Computed values

CdInBr₃ in Pnma by r2SCAN+rVV10 -> calculated band gap 2.27 eV
potassium tetrafluorogallate in P4/mmm by DFT-r2SCAN -> calculated band gap 6.34 eV
Sn₂TeO₇ in P2₁2₁2 by DFT-HSE06 -> calculated band gap 2.42 eV
double perovskite Ba₂MgMoO₆ by DFT-HSE06 -> calculated band gap 3.47 eV; vs observed: band gap 2.7 eV (powder, diffuse reflectance)
Li₄TeI₂ in R3̄m by DD-RSH-CAM with spin-orbit coupling -> calculated band gap 4.90 eV
TbNiZn in P6̄2m by DFT-r2SCAN (remark: 4f levels left out) -> calculated band gap 0.00 eV
CeHfN₂ in R3̄m by DFT-HSE06 -> calculated band gap 0.00 eV
CrVO4-type thallium(III) phosphate by DFT-HSE06 -> calculated band gap 2.57 eV